First-principles data

With HSE06+D3(BJ), we obtain for a P substitutional on Bi (P$_{Bi}$) (3-fold site) in smirnite (Bi$_2$TeO$_5$) (substitution level 1/8) a theoretical widest band gap in the vicinity of the Fermi level of 2.444 eV and a theoretical highest occupied to lowest unoccupied eigenvalue gap of 2.444 eV. Experiment gives undoped Bi2TeO5 (Aem2) a band gap of 3.21 eV.
Calculations on a neutral vacant Al site (Va$_{Al}$) (5-fold site) in Al$_3$Zn$_4$AuLa$_2$ in P$\bar{4}$m2, no. 115 (calculated in a cell of 30 atoms) with HSE06 yield a N(E) within ~0.4 eV of E$_F$ of 0.426 states/eV per atom.
Calculations on a neutral vacant O site (Va$_{O}$) in caesium auride oxide in P6$_3$/mmc, no. 194 (calculated in a cell of 30 atoms) with r2SCAN yield an average outward relaxation of the first-neighbor shell around the defect of 0.330 angstrom and a maximum host-atom displacement Δr$_{max}$ of 0.358 angstrom.
Calculations on a (001)-oriented film of SnTaTi (thickness ≈ 7 Å) with LDA yield a work function of 4.11 eV.